Computed values

compound  symmetry  theory  volume [Å³/atom]  measured
monoclinic LaSbS2Br2  P2_1/c, No. 14  SCAN  29.2  volume 28.48 Å³/atom (diffraction)